Calculated properties

When Na$_4$Al$_4$As$_3$P in P1 (constrained to the Na$_4$In$_4$As$_3$P lattice) is calculated with r²SCAN, the mean distance to the nearest neighbour is 2.728 Å and the mean distance from the Al site to its 4 nearest neighbours is 2.626 Å.
We ran PBEsol on gallium sesquisulfide in Cm (+1.6% [001] uniaxial strain, lateral dimensions fixed) and found that its energy relative to the unstrained cell is 0.441 meV/atom and its uniaxial stress, positive in tension is 0.638 GPa.
When Ga7N5P2 in I-4m2 is calculated with PET-MAD-S 1.6 (machine-learned potential), the elastic constant C44 is 104.5 GPa, the Poisson's ratio (Hill average) is 0.273, the Vickers hardness (empirical estimate) is 11.60 GPa, the longitudinal speed of sound in a polycrystal is 6.736 km/s, the transverse speed of sound in a polycrystal is 3.762 km/s and the elastic Debye temperature is 523.0 K.
When the Hf-Ir-Sn compound HfIr$_6$Sn in P4/mmm is calculated with HSE06, the computed band gap is 0.0 eV.
We ran r2SCAN-L on the Co-Ag-Al compound Co$_2$AgAl$_4$ in R-3m (magnetic ordering: ferromagnetic) and found that its net moment is 0.2 μB/atom.
When Mo$_2$VTe$_6$ (molybdenum vanadium telluride) in C2/m is calculated with r2SCAN+rVV10, the net moment is 0.2 μB/atom.
We ran PET-OMat-S (machine-learned potential) on the Sc-Pd-Al compound ScPd$_2$Al$_3$ in P6/mmm and found that its shear modulus (Hill average) is 58.39 GPa, its Young's modulus (Hill average) is 150.2 GPa, its elastic constant C11 is 177.0 GPa, its elastic constant C12 is 69.68 GPa, its elastic constant C13 is 84.64 GPa and its elastic constant C33 is 239.3 GPa.
When In$_3$Al$_5$PAs$_7$ in Pm is calculated with PBEsol, the onset of strong absorption (10 per μm) is 2.159 eV, the reflectance at 589 nm is 37.48 %, the refractive index at 589 nm is 4.114, the extinction coefficient at 589 nm is 0.407, the refractive index at 193 nm is 1.069 and the extinction coefficient at 193 nm is 2.501.
We ran optB86b-vdW on CrW3C2N2 in P-6m2 and found that its reflectance at 589 nm is 60.77 %, its refractive index at 589 nm is 3.469, its extinction coefficient at 589 nm is 3.925, its refractive index at 193 nm is 1.999 and its extinction coefficient at 193 nm is 2.321.
We ran r²SCAN on BeCu$_2$TiSe$_4$ (beryllium copper titanium selenide) in I-42m and found that its volume is 21 Å³/atom.
When carbon ditelluride in P4$_2$/mnm is calculated with rVV10, the hole mass (harmonic mean over directions) is 0.439 m_e.
We ran r²SCAN on the Ta-Fe-Hg compound TaFe$_4$Hg in F-43m and found that its density of states within about 0.2 eV of the Fermi level is 0.914 states/eV per atom, its spin polarisation near the Fermi level is -47.61 %, its shear modulus (Hill average) is 77.98 GPa, its Young's modulus (Hill average) is 197.0 GPa, its elastic constant C11 is 212.0 GPa and its elastic constant C12 is 101.7 GPa.
When Cd$_5$S$_3$Te$_2$ in Imm2 (+0.75% (010) biaxial strain) is calculated with HSE06, the volume is 29 Å³/atom.
We ran HSE06 on the Cr-Fe-Ni compound CrFe$_2$Ni$_9$ in P4/mmm and found that its energy of formation is -0.2 eV/atom.
When FeNi$_5$As (iron nickel arsenide) in P4/mmm (at a pressure of 2.5 GPa) is calculated with PBEsol, the change in volume is -1.243 %.
When KInAs (potassium indium arsenide) in C2/m is calculated with TM, the computed band gap is 0.6 eV.
We ran rSCAN on BaTa2S6 in C2/m (+2% biaxial strain in the (100) plane) and found that its computed smallest direct gap is 1.603 eV.
When the Ba-Mg-Ag compound Ba$_6$MgAg in I4/mmm is calculated with r²SCAN, the volume is 52 Å³/atom.
When the Pb-Ga compound PbGa$_2$ in I4/mmm is calculated with PBEsol, the density of states within about 0.2 eV of the Fermi level is 0.459 states/eV per atom, the shear modulus (Hill average) is 8.63 GPa, the Young's modulus (Hill average) is 24.54 GPa, the elastic constant C11 is 59.06 GPa, the elastic constant C12 is 48.20 GPa and the elastic constant C13 is 49.31 GPa.
We ran PBEsol+DMFT on FeIn4 in Im-3m and found that its largest lasting moment of a d shell in the paramagnet is 1.302 μB, its largest instantaneous moment of a d shell is 2.079 μB and its mass enhancement of the quasiparticles is 2.182.
Experiment gives C9H6FeO8 (P-1) at ambient pressure a volume of 11.81 Å³/atom (100 K, diffraction). When C$_9$H$_6$FeO$_8$ in P-1 (at a pressure of 1 GPa) is calculated with r2SCAN+rVV10, the volume is 10 Å³/atom.
When LaPtPb$_2$Si (lanthanum platinum lead silicide) in I4mm ([110] axis strained uniaxially by -2.4%) is calculated with optB88-vdW, the density of states within about 0.2 eV of the Fermi level is 0.464 states/eV per atom, the energy relative to the unstrained cell is 2.833 meV/atom and the uniaxial stress, positive in tension is -1.410 GPa.
When LaMg$_2$Si$_2$ (lanthanum magnesium silicide) in P-3m1 is calculated with r²SCAN, the density is 3.277 g/cm³, the mean distance to the nearest neighbour is 2.796 Å, the lattice constant a is 4.449 Å, the lattice constant c is 7.202 Å and the mean distance from the Mg site to its 4 nearest neighbours is 2.728 Å.
We ran r²SCAN on Fe$_6$AlSi (iron aluminum silicide) in R-3m and found that its energy of formation is -0.2 eV/atom.